Calculated properties

La3Si2B12 (Cmmm) by r2SCAN → volume 12 Å³ per atom
CsCo2F7 (P4/mbm) by r2SCAN → volume 15 Å³ per atom
CsInCl3 (Fm-3m) by r2SCAN → volume 33 Å³ per atom
HfSeS (P3m1) by PBE → volume 28 Å³ per atom
NaZrS2 (R-3m) by rev-vdW-DF2 → volume 20 Å³ per atom
K2YScSe4 (R-3m) by r2SCAN+rVV10 → volume 27 Å³ per atom
Ti2O3F2 (Cmmm) by r2SCAN+rVV10 → volume 13 Å³ per atom
MnAlB (Cmcm) by r2SCAN → volume 10 Å³ per atom
hexagonal potassium hexafluoromanganate by r2SCAN+U → volume 14 Å³ per atom
copper indium ditelluride (I-42d) by HSEsol → volume 29 Å³ per atom [experiment: volume 29.33 Å³/atom (diffraction)]
LaAsBr6 (P3) by r2SCAN → volume 36 Å³ per atom
ordered GaSe0.5S0.5 (P-3m1) by r2SCAN+rVV10 → volume 23 Å³ per atom
CsMnPO4 (P-3) by r2SCAN → volume 17 Å³ per atom
CoTiF8 (Cm) by r2SCAN+U → volume 13 Å³ per atom
BeNiF5 (P1) by r2SCAN+U → volume 10 Å³ per atom
LuYCo2Ge4 (Pmma) by r2SCAN → volume 17 Å³ per atom
Gd2CuAuGe2 (Pmn2_1) by r2SCAN → volume 21 Å³ per atom
YU2S2 (P-3m1) by r2SCAN → volume 21 Å³ per atom
ThCr2Si2-type BaPd2As2 by r2SCAN → volume 21 Å³ per atom
LaNiReO6 (P21/m) by r2SCAN+U → volume 13 Å³ per atom
Rb2WSe4 (Pnma) by HSEsol → volume 33 Å³ per atom
CsTaCl6 (P63mc) by r2SCAN → volume 35 Å³ per atom
LiMnRe3O12 (P1) by r2SCAN+U → volume 21 Å³ per atom
KCu3PdO6 (R-3m) by r2SCAN → volume 17 Å³ per atom